At the HSE06 level, the rubidium manganese hydride RbMnH3 (P63/mmc) shows a computed E_g (direct) of 2.36 eV. At the r2SCAN level, the strontium rhodium iridium boride SrRhIrB2 (I-4m2) shows an interband contribution to ε_2 at 0.5 eV of 69, an interband contribution to ε_2 at 0.75 eV of 29, an interband contribution to ε_2 at 1 eV of 20, an interband contribution to ε_2 at 1.25 eV of 15, an interband contribution to ε_2 at 1.5 eV of 11 and an interband contribution to ε_2 at 2 eV of 11. At the r2SCAN level, the erbium gold telluride Er7Au2Te2 (C2/m) shows a mean atomic volume of 26.8 Å^3/atom. As measured, Er7Au2Te2 (C2/m) has a volume of 26.43 Å³/atom (293 K, diffraction). At the r2SCAN level, Sc6P2SeS3 (C2/m) shows an elastic modulus c46 of -10.1 GPa. According to r2SCAN, Y4GeCBi (Cmcm) has a main component V_zz of the EFG tensor at Bi of -22.0 ×10²¹ V/m², an asymmetry parameter of the electric field gradient at Bi of 0.17, an abs(C_Q) for Bi of 225 MHz and a highest pure quadrupole resonance frequency of bismuth of 37.4 MHz. According to r2SCAN shifted to the HSE06 gap, GdTbCu2O2Te2 (P4mm) has an ordinary index n_o at 589 nm (E ⊥ c) of 3.11 and a refractive index along the c axis at 589 nm of 3.03. According to r2SCAN+U+rVV10, WBr3Cl (P-1) has an average on-site plus induced spin moment μ_s per W of 2 Bohr magnetons. According to r2SCAN, the lanthanum magnesium indium oxide LaMgIn4O8 (R3m) has an abs(C_Q) for Mg of 3.12 MHz and a highest pure quadrupole resonance frequency of magnesium of 0.936 MHz. At the r2SCAN+rVV10 level, C14H34CuN4O18S2 (P-1) shows a J_s of 0.018 T. At the r2SCAN level, the yttrium iridium germanide YIrGe (P4/nmm) shows a plasma frequency ω_p of 2.53 eV, a square root of the mean-square Fermi velocity of 3.46 ×10⁵ m/s, a ρλ of 27.7 ×10⁻¹⁶ Ω m², a smallest principal plasma frequency of 2.44 eV, a maximum Drude plasma frequency of 2.70 eV and a product of bulk resistivity and mean free path (ρ_0λ) along the optimal axis of 27.3 ×10⁻¹⁶ Ω m². At the r2SCAN level, Ag2Pd(NO2)4 (P21/c) shows a number of 2p electrons per oxygen atom in filled states of 4.4 and a band center ε_2p − E_VBM of occupied O states of -4.45 eV. At the r2SCAN+U+rVV10 shifted to the HSE06 gap level, the lithium manganese tin chloride Li2MnSnCl8 (P2/m) shows a computed offset of the absorption onset above the band gap of 0.88 eV, a direct absorption onset at α = 10 μm⁻¹ of 4.08 eV, a direct contribution to the absorption coefficient at 589 nm of 0.00 per μm and a photovoltaic efficiency limit of a 0.5 μm film from direct optical transitions of 1.7 %. According to r2SCAN, Sc2Pd8Si (Immm) has an ε′(633 nm) of 6.1 and an imaginary permittivity ε″ at 633 nm of 21. At the r2SCAN level, Nb3Ni (Cmmm) shows an unscreened Drude plasma frequency ħω_p of 6.11 eV, a minimum unscreened ħω_p over polarizations of 4.99 eV, a lowest plasmon energy of 16.13 eV, a LSPR quality factor −ε′/ε″ (λ = 633 nm) of 0.59, a solar absorptance at zero transmittance of 31 % and a fraction of daylight transmitted by a 10-nm-thick film of 20 %. According to r2SCAN+rVV10, BiAlTe3 (P21/m) has an enthalpy of formation of -0.30 eV atom⁻¹. At the r2SCAN+rVV10 level, Tc2O3Cl4 (C2/m) shows a plasma frequency ω_p of 2.72 eV, a square root of the mean-square Fermi velocity of 7.22 ×10⁵ m/s, a ρλ of 47.7 ×10⁻¹⁶ Ω m², a smallest principal plasma frequency of 0.04 eV, a maximum Drude plasma frequency of 4.72 eV and a product of bulk resistivity and mean free path (ρ_0λ) along the optimal axis of 15.9 ×10⁻¹⁶ Ω m². According to r2SCAN+SOC, MoB2O6 (Ibam) has a spin-splitting energy ΔE (VB) of 0.00 meV, a spin-splitting parameter α of the valence band of 0.00 eV Å, a spin splitting of the conduction band of 0.00 meV and a conduction-band spin-splitting constant α of 0.00 eV Å. According to r2SCAN+rVV10, TlPO2F2 (Cmcm) has a main component V_zz of the EFG tensor at Tl of 12.4 ×10²¹ V/m², an asymmetry parameter of the electric field gradient at Tl of 0.58, a main component V_zz of the EFG tensor at P of -10.3 ×10²¹ V/m², an asymmetry parameter of the electric field gradient at P of 0.45, a main component V_zz of the EFG tensor at O of 7.39 ×10²¹ V/m² and an asymmetry parameter of the electric field gradient at O of 0.19. According to r2SCAN, the lithium magnesium palladium oxide Li2MgPdO4 (P2/m) has an enthalpy of formation of -1.80 eV atom⁻¹. At the r2SCAN level, Ba5Si2Te (I4/mcm) shows a plasma frequency ω_p of 1.34 eV, a square root of the mean-square Fermi velocity of 2.05 ×10⁵ m/s, a ρλ of 61.3 ×10⁻¹⁶ Ω m², a smallest principal plasma frequency of 1.29 eV, a maximum Drude plasma frequency of 1.43 eV and a product of bulk resistivity and mean free path (ρ_0λ) along the optimal axis of 50.3 ×10⁻¹⁶ Ω m². According to HSE06, the gallium fluoride GaF3 (Fd-3m) has a computed band gap of 7.93 eV. Experiment gives GaF3 (rhombohedral, R-3c) a band gap of 9.6 eV. According to r2SCAN+rVV10, La4GaAsSe2 (P2/m) has a number of 5d electrons per lanthanum atom in filled states of 2.0, a number of 4f electrons per lanthanum atom in filled states of 0.1, an occupied La 4f band centre relative to E_F of -1.95 eV, a number of 4s electrons per gallium atom in filled states of 1.2, an occupied Ga 4s band centre relative to E_F of -5.40 eV and a number of 4p electrons per gallium atom in filled states of 2.2. At the r2SCAN level, the cobalt tantalum selenide Co3Ta2Se8 (Pbam) shows a magnetic moment per atom of 0.23 Bohr magnetons per atom. According to HSE06, Rb3U3SnSe8 (R-3m) has a computed band gap of 0.72 eV.